First-principles data

Calculations on Sn3PtS6Se2 (space group P3m1, No. 156) (uniaxial [11-20] strain of +2.4%) with rVV10 yield a lowest optical-branch frequency at the BZ center (negative for an imaginary mode) of 15.92 cm^-1.
Calculations on ordered Cd1.5Zn0.5Au (space group P4/mmm, No. 123) with r²SCAN yield a formation energy of -0.1 eV atom⁻¹.
Experiment gives SrGa2O4 (P21/c) a volume of 14.42 Å³/atom (diffraction). With MS-B86bl, we obtain for SrGa2O4 (space group C2) an atomic volume of 15 Å^3/atom.
Calculations on YNi3Ag2 (space group P6/mmm, No. 191) with BEEF-vdW yield a formation energy of -0.1 eV atom⁻¹.
With vdW-DF3-opt2, we obtain for Cs3NbSe3Te (space group R3m, No. 160) an average electron effective mass of 1.16 m_0.
Calculations on FeRh3Al2 (space group P4/mmm, No. 123) (uniaxial [100] strain of +3%) with PBEsol+SOC yield a magnetic moment of 0.7 μB/atom.
Calculations on ordered ZnZr0.5Ti0.5 (space group P4mm, No. 99) with PET-OMAD-S (machine-learned potential) yield an atomic volume of 17 Å^3/atom.
With r²SCAN, we obtain for SnGeC4 (space group P3m1) a lowest optical-branch frequency at the BZ center (negative for an imaginary mode) of -36.25 cm^-1.
Calculations on B2 MoAl with HSE06 (remark: without LO-TO splitting) yield a highest optical phonon frequency at Γ of 330 cm^-1.
With r2SCAN+D3(BJ)-ATM, we obtain for Sr2Bi2S5 (space group C2/m, No. 12) (remark: doubtful) an orientationally averaged effective hole mass (harmonic average) of 0.349 m_0.
With PBEsol, we obtain for AgNO3 (silver nitrate) (space group R-3c, No. 167) (+1.5% shear deformation between [0001] and [11-20]) a strain energy per atom of 0.094 meV/atom and a shear stress of 0.157 GPa.
Calculations on La2AsO2 (space group I4/mmm, No. 139) with r²SCAN yield an elastic stiffness c33 of 111.7 GPa, an elastic stiffness c44 of 15.18 GPa, a ν_VRH of 0.320, a longitudinal wave speed cL in a polycrystal of 4.223 km/s, a transverse acoustic velocity vT in polycrystalline form of 2.174 km/s and a Debye temperature from elastic wave velocities of 260.7 K.
With PBEsol, we obtain for LiOsCl6 (space group P-1, No. 2) (remark: doubtful: the gap is so narrow that the bands may be inverted) an orientationally averaged effective hole mass (harmonic average) of 1.409 m_0.
Calculations on ScAlIn (space group F-43m, No. 216) with MS-PBEl yield an atomic volume of 23 Å^3/atom.
Measurements on unstrained InTi2C (P63/mmc) find a band gap of 0 eV (a metal, no gap). Calculations on InTi2C (space group R3m, No. 160) (cell parameters taken from MgTi2C) with HSE12 yield a theoretical band-gap energy of 0.0 eV.
With HISS, we obtain for TiMnCoSn (space group F-43m) (remark: without LO-TO splitting) a highest optical phonon frequency at Γ of 305 cm^-1.
With r2SCAN+rVV10, we obtain for SnPb3Cl4I4 (space group P1, No. 1) an atomic volume of 35 Å^3/atom.
With r²SCAN, we obtain for BaCaSbF (space group P4/nmm, No. 129) (cell parameters taken from BaCaAsF) (remark: without LO-TO splitting) a highest optical phonon frequency at Γ of 263 cm^-1.
With PET-OMat-S (machine-learned potential), we obtain for WMoIrCo (space group Pmmm, No. 47) (remark: without LO-TO splitting) a highest optical phonon frequency at Γ of 212 cm^-1.
With r2SCAN+D3(BJ), we obtain for Al4PAsSb2 (space group Pmm2, No. 25) an atomic volume of 25 Å^3/atom.
With PET-MAD-S 1.6 (machine-learned potential), we obtain for Pt3Si (space group C2/m) an atomic volume of 15 Å^3/atom.
With mBEEF, we obtain for ordered MgS0.5Se0.5 (space group R-3m, No. 166) (pressure: 2.5 GPa) a theoretical band-gap energy of 2.8 eV.
As measured, W2B (I4/mcm) has a volume of 12.26 Å³/atom (diffraction). Calculations on W2B (ditungsten boride) (space group I4/mcm, No. 140) with optB88-vdW yield an atomic volume of 12 Å^3/atom.
Calculations on RbGaTe2 (space group I4/mcm) with PET-OMAD-S (machine-learned potential) yield a bulk modulus B0 of 20 GPa.
Experiment gives H2P2ZrO6 (P-3m1) a = 5.418, c = 5.579 Å (diffraction). With HSE06+D3, we obtain for H2P2ZrO6 (space group P-3m1, No. 164) a unit-cell parameter a of 5.443 Å, a mass density of 2.946 g cm⁻³, an average nearest-neighbor distance ⟨dNN⟩ of 1.520 Å and a mean P–neighbor distance (4 nearest neighbors) of 1.484 Å.
With HSE06, we obtain for Cu2OSe (space group I-42d, No. 122) a DOS within ~0.2 eV of EF of 0.575 states/eV per atom.
With PBEsol, we obtain for Ru5Ir (space group P-62m) an elastic stiffness c44 of 199.3 GPa, a directionally averaged bare plasma frequency of 7.778 eV, an unscreened plasma energy in the basal plane of 7.490 eV, a Drude ħω_p (c-axis component) of 8.323 eV, an orientation-averaged ρλ product of 5.275 10⁻¹⁶ Ω m² and an ab-plane ρ × λ of 5.745 10⁻¹⁶ Ω m².
Calculations on Y4In3GaSe2 (space group Pm, No. 6) with r2SCAN+SOC yield an atomic volume of 25 Å^3/atom.
Calculations on Ir2Ni (space group P-3m1, No. 164) (uniaxial [11-20] strain of +1%) with PBEsol yield a magnetic moment of 0.0 μB/atom.
Calculations on HgZn4STe4 (space group R3m) with HSE06 yield an average electron effective mass of 0.11 m_0.
With PET-MAD-S 1.6 (machine-learned potential), we obtain for CuTaAl6 (space group P4/mmm, No. 123) a Voigt–Reuss–Hill shear modulus of 53.77 GPa, a Hill-averaged Young's modulus of 139.7 GPa, an elastic stiffness c11 of 213.2 GPa, an elastic stiffness c12 of 84.55 GPa, an elastic stiffness c13 of 70.14 GPa and an elastic stiffness c33 of 172.7 GPa.
With PBEsol, we obtain for SrNbO3 (space group R-3c) (remark: doubtful: two programs disagree under PBEsol) a reflectance (589 nm) of 29.00 %, an optical constant n at 589 nm of 0.380 and an absorption index k at 589 nm of 0.487.